Computed values

* NbSnS2 (P63/mmc): PET-OMAD-S (machine-learned potential) volume 20.4 Å³ per atom; vs experimental value: volume = 20.78 Å³/atom (diffraction)
* IrCoNi2Si4 (Pm), biaxially strained by +3% in the (001) plane: PBEsol volume 12.8 Å³ per atom
* BiSeI (Pnma), +1.6% uniaxial strain along [010]: PBE+D3(BJ) longest distance from Bi to its first shell of neighbours 2.872 Å, mean transverse strain -0.550 %
* Ga4Al4P3As5 (Pm), +1.6% uniaxial strain along [010]: PBEsol volume 22.0 Å³ per atom
* SiGe (R-3m): WC formation energy 0.02 eV per atom
* TaVN2 (P-6m2), pressure: 3 GPa: LDA volume 9.3 Å³ per atom
* Sr2HfZrO6 (Fm-3m), pressure: 5 GPa: r2SCANh calculated band gap 5.02 eV
* cobalt monoboride (Pnma), pressure: 5 GPa: r2SCAN lattice constant a 5.084 Å, lattice constant b 3.031 Å, lattice constant c 3.870 Å, density 7.768 g/cm³, mean distance to the nearest neighbour 1.944 Å, shortest distance from B to its first shell of neighbours 1.831 Å; vs experimental value: CoB (Pnma): a = 5.247, b = 3.045, c = 3.954 Å (Guinier powder XRD, on the paper's own axes); CoB (Pnma) at ambient pressure: density = 7.323 g/cm³ (X-ray)
* Ba2SrZr2SnO9 (P3m1), biaxially strained by +1% in the (0001) plane: rigid-ion Morse (force field) volume 14.5 Å³ per atom
* Cu2PdSn (Fm-3m): PBEsol lowest optical phonon at the zone centre (negative if imaginary) 123.8 cm⁻¹
* Cs3KRb2Cl3Br3 (Cmm2), +1.2% biaxial strain in the (010) plane: HSE06@PBE calculated band gap 5.28 eV
* WFe (Cmmm), biaxially strained by -3.6% in the (001) plane: MACE-MPA-0 (machine-learned potential) volume 13.2 Å³ per atom
* SiGeC14 (Imm2), (001) in-plane biaxial strain of +3%, no out-of-plane cell relaxation: GFN1-xTB (tight binding) energy relative to the unstrained cell 33.48 meV/atom, mean in-plane stress, positive in tension 23.62 GPa
* Zn2GaSi (Fm-3m), pressure: 12 GPa: r2SCAN (remark: doubtful: the k-mesh, or the interpolation on it, may be too coarse) density of states within about 0.2 eV of the Fermi level 0.402 states/eV per atom, mean Fermi velocity 11.89 10⁵ m/s
* MgZnO2 (R-3m): PBE+D3(BJ) calculated band gap 2.67 eV; vs experimental value: MgZnO2 (alloy, P63mc): band gap = 4.5 eV (film)
* WMoS2Se2, free-standing 2D crystal, biaxially strained in plane by +0.8%: PBEsol (remark: doubtful) ionization energy 5.35 eV
* zinc silicon nitride (P-6m2): PBE+D3(BJ) volume 11.5 Å³ per atom
* GaInO3 (R-3c): PBEsol electron effective mass 0.17 electron masses
* RuCoAl2 (P4/mmm), -1.6% biaxial strain in the (001) plane: SevenNet-l3i5 (machine-learned potential) energy relative to the unstrained cell 6.613 meV/atom, mean in-plane stress, positive in tension -5.276 GPa
* Al3Nb3N8 (P-6): r2SCAN (remark: doubtful) hole mass (harmonic mean over directions) 1.375 m_e
* rutile TiO2 (P42/mnm), +4.5% shear strain between [100] and [001]: GFN1-xTB (tight binding) energy relative to the unstrained cell 5.992 meV/atom, shear stress 4.601 GPa
* CoNi3Si8 (Cmmm), +1.6% axial strain along [010] at fixed cross-section: PBE density of states within about 0.4 eV of the Fermi level 0.207 states/eV per atom
* La8N4S3Se3 (Pm), (001) in-plane biaxial strain of -2.25%, no out-of-plane cell relaxation: PBEsol hole mass (harmonic mean over directions) 0.961 m_e, energy relative to the unstrained cell 12.05 meV/atom, mean in-plane stress, positive in tension -3.587 GPa
* TlBiCr2O6 (Pmm2): PET-OMat-S (machine-learned potential) (remark: without LO-TO splitting) highest zone-center phonon 618 cm⁻¹
* MgZrOs2C4 (P4mm), (110) in-plane biaxial strain of +2%, no out-of-plane cell relaxation: CHGNet 0.3.0 (machine-learned potential) energy relative to the unstrained cell 14.01 meV/atom, mean in-plane stress, positive in tension 8.704 GPa
* Co6SnGeSi (P-6): PBE density 8.236 g/cm³, mean distance to the nearest neighbour 2.322 Å, lattice constant a 6.120 Å, lattice constant c 3.562 Å, mean distance from the Co site to its first shell of neighbours 2.616 Å
* InGaAlP3 (Imm2): PBE calculated smallest direct gap 1.358 eV
* GeSiO4 (P321), biaxially strained by -1.6% in the (0001) plane: r2SCAN strain normal to the (0001) plane 0.479 %
* KNaI2 (R-3m): r2SCAN hole mass (harmonic mean over directions) 1.004 m_e
* Nb2Si2CGe3 (Amm2): PBEsol calculated band gap 0.00 eV
* Mo4SSeTe6, free-standing 2D crystal: PBE density of states within about 0.2 eV of the Fermi level 0.317 states/eV per atom
* Nb2CO (P-6m2): BLYP (remark: doubtful: it includes the strain energy of another functional's geometry) formation energy -1.20 eV per atom